First-principles data

half-Heusler HfCoBi
functional: PET-OMat-S (machine-learned potential)
remark: without LO-TO splitting
maximum zone-center phonon frequency (no LO-TO splitting): 207 cm⁻¹

PbMgF4 (Pmn21)
functional: DFT-PBE
volume per atom: 13.7 Å^3/atom

TiN (Fm-3m), at the lattice parameters of HfN
functional: SevenNet-0 (machine-learned potential)
polycrystalline longitudinal elastic wave velocity vl: 6.487 km/s
vt (polycrystal): 3.776 km/s
Debye temperature from elastic constants: 549.7 K
expt.: unstrained TiN (Fm-3m): longitudinal speed of sound = 9.4 km/s (Brillouin scattering), transverse speed of sound = 5.72 km/s (Brillouin scattering); unstrained TiN (rock-salt (B1), Fm-3m): Debye temperature = 636 K

rocksalt LiCl
functional: GW (G₀W₀@PBE)
theoretical band gap Eg: 8.97 eV
expt.: band gap = 9.4 eV (NaCl structure)

YTaO4 (P-4m2), pressurized to 2.5 GPa
functional: GW (G₀W₀@PBE)
theoretical minimum direct band gap: 4.168 eV
expt.: YTaO4 (C2/c) at ambient pressure: band gap = 5.0 eV (transmittance)

Mn2SSe (C222), +3.38% shear strain between [001] and [100]
functional: DFT-HSE06
theoretical band gap Eg: 3.03 eV

Mg2Zn2S3Se (P3m1), +2.4% biaxial strain in the (10-10) plane, other dimensions held
functional: HSE06@PBE
theoretical band gap Eg: 2.73 eV

YRu3Si2 (P6/mmm)
functional: DFT-PBEsol
theoretical band gap Eg: 0.00 eV

Cs2NaYF6 (Fm-3m)
functional: DFT-r2SCAN
volume per atom: 18.4 Å^3/atom

LiZnAuSn (F-43m), at 1.5 GPa
functional: DFT-r2SCAN
a: 6.495 Å
D_calc: 9.405 g cm⁻³
average nearest-neighbour interatomic distance: 2.812 Å
shortest Sn–neighbor distance in the first coordination shell: 2.812 Å
distance from Sn to its farthest first-shell neighbor: 2.812 Å
ΔV/V0: -1.832 %

MnGa2O4 (Fd-3m)
functional: DFT-PBEsol
remark: doubtful
hole conductivity effective mass (directional harmonic mean): 3.637 m₀

ordered CdS0.5Se0.5 (P3m1), ε_[11-20] = +0.5%, uniaxial
functional: DFT-PBEsol
a: 4.203 Å
cell length c: 13.71 Å
D_calc: 5.301 g cm⁻³
average nearest-neighbour interatomic distance: 2.558 Å
shortest S–neighbor distance in the first coordination shell: 2.521 Å
distance from S to its farthest first-shell neighbor: 2.547 Å

WMn (Cmm2)
functional: DFT-PBEsol
volume per atom: 13.4 Å^3/atom

Ge2SiN4 (Pm), [001]–[010] shear strain: +2.4%
functional: DFT-PBEsol
strain energy: 1.510 meV per atom
shear stress σs: 1.720 GPa

CuAu-I ordered In0.5Ga0.5As (P-4m2), pressurized to 1.5 GPa
functional: revTPSS
remark: doubtful: the gap is so narrow that the bands may be crossed or inverted
theoretical minimum direct band gap: 0.124 eV
expt.: In0.5Ga0.5As (alloy, F-43m): band gap = 0.72 eV (polycrystal, 300 K, direct, n = 5e16 to 2.5e18 cm-3, photoconductivity)

Zr2CoCu (Pm)
functional: EAM (force field)
remark: doubtful: it relaxed to a cell whose proportions differ from the given one's by over 8%
incompressibility: 123 GPa